[GGA-PBEsol] orthorhombic AgAu2Zr5Hf (space group Fmm2, No. 42), +1.5% (001) biaxial strain: volume = 20.5 Å³ per atom
[GGA-PBE] Cu2BC2 (space group I4/mmm), on the lattice of Li2BC2: mean distance to the nearest neighbour = 1.711 Å, mean distance from the Cu site to its 5 nearest neighbours = 2.177 Å
[GGA-PBE] tetragonal Co6WTi (space group P4/mmm, No. 123) (remark: doubtful): density of states within about 0.2 eV of the Fermi level = 0.973 states/eV per atom
[PET-MAD-S 1.6 (machine-learned potential)] hcp Mg: volume = 22.8 Å³ per atom [lab value: volume = 23.24 Å³/atom (diffraction)]
[GGA-PBEsol] rhombohedral Cr2ZrHf2N5 (space group R3m, No. 160), +1% (0001) biaxial strain: density of states within about 0.2 eV of the Fermi level = 0.315 states/eV per atom, spin polarisation near the Fermi level = -10.38 %, largest spin moment on one atom = 2.385 μB, energy relative to the unstrained cell = 3.118 meV/atom, mean in-plane stress, positive in tension = 4.970 GPa
[rVV10] trigonal Si6C5Ge (space group P3m1, No. 156): density of states within about 0.4 eV of the Fermi level = 0.156 states/eV per atom
[GGA-PBE] WO3 (space group P-421m), +2% biaxial strain in the (001) plane: calculated band gap = 1.60 eV [lab value: WO3 (P21/c): band gap = 2.7 eV (n-type)]
[LDA] orthorhombic VKOTe (space group Pmm2, No. 25): density of states within about 0.2 eV of the Fermi level = 0.360 states/eV per atom, mean Fermi velocity = 3.538 10⁵ m/s, spin polarisation near the Fermi level = 58.22 %, largest spin moment on one atom = 1.928 μB
[EAM (force field)] Co2NiAg (space group R3m): volume = 12.9 Å³ per atom
[WC] Al2PAs (space group R3m), at 6 GPa: calculated smallest direct gap = 2.039 eV
[MACE-MPA-0 (machine-learned potential)] tetragonal PbNbSr2O6 (space group P4/mmm, No. 123) (remark: without LO-TO splitting): highest zone-center phonon frequency = 620 cm⁻¹
[GFN1-xTB (tight binding)] tetragonal Ga3P2As (space group P-4m2, No. 115), under uniaxial strain of +2.25% in the [100] direction: energy relative to the unstrained cell = 3.246 meV/atom, uniaxial stress, positive in tension = 1.988 GPa
[LDA] Zn4SO7 (space group F-43m) (remark: without LO-TO splitting): highest zone-center phonon frequency = 717 cm⁻¹
[GGA-PBE] TaCrN2 (space group P-6): volume = 10.4 Å³ per atom
[GGA-PBE] cubic InPtLi2 (space group F-43m, No. 216): volume = 16.3 Å³ per atom
[SevenNet-l3i5 (machine-learned potential)] monoclinic PbGe5 (space group P21, No. 4), +1% (001) biaxial strain: energy relative to the unstrained cell = 0.719 meV/atom, mean in-plane stress, positive in tension = 0.464 GPa
[GGA-PBEsol] monoclinic ordered AlAs0.5Sb0.5 (space group Cm, No. 8), ordering with Cm symmetry, 50% of pairs unlike: density = 3.995 g/cm³, mean distance to the nearest neighbour = 2.518 Å, lattice constant a = 7.249 Å, lattice constant b = 4.192 Å, lattice constant c = 7.268 Å, β of the conventional cell = 109.4 °
[GGA-PBEsol] HfZrMoN3 (space group P-3m1): volume = 11.0 Å³ per atom
[PET-OMat-S (machine-learned potential)] L12 Zn3Ti: lowest optical phonon at the zone centre (negative if imaginary) = 140.8 cm⁻¹
[GGA-PBE] CoCl2, sheet, both in-plane lattice constants changed by +1.2%: mean distance to the nearest neighbour = 2.451 Å, height between the outermost atoms = 2.612 Å, shortest distance from Co to its first shell of neighbours = 2.451 Å, longest distance from Co to its first shell of neighbours = 2.451 Å
[r²SCAN] Sr2RuGeO6 (space group I4/m) (remark: doubtful: it includes the strain energy of another functional's geometry): formation energy = -2.21 eV per atom
[GGA-PBE] Hf3CN2 (space group P-3m1), -0.8% biaxial strain in the (0001) plane: lattice constant a = 3.222 Å, lattice constant c = 7.977 Å, density = 13.33 g/cm³, mean distance to the nearest neighbour = 2.268 Å, shortest distance from N to its first shell of neighbours = 2.263 Å, longest distance from N to its first shell of neighbours = 2.324 Å
[GFN1-xTB (tight binding)] monoclinic SnGeSi10 (space group Cm, No. 8), [001], [010] shear strain component = +2.25%: calculated band gap = 0.21 eV
[GGA-PBE] A15 Mo3Al (space group Pm-3n), -1.2% biaxial strain in the (001) plane: calculated band gap = 0.00 eV [lab value: unstrained Mo3Al (Pm-3n): band gap = 0 eV (a metal, no gap)]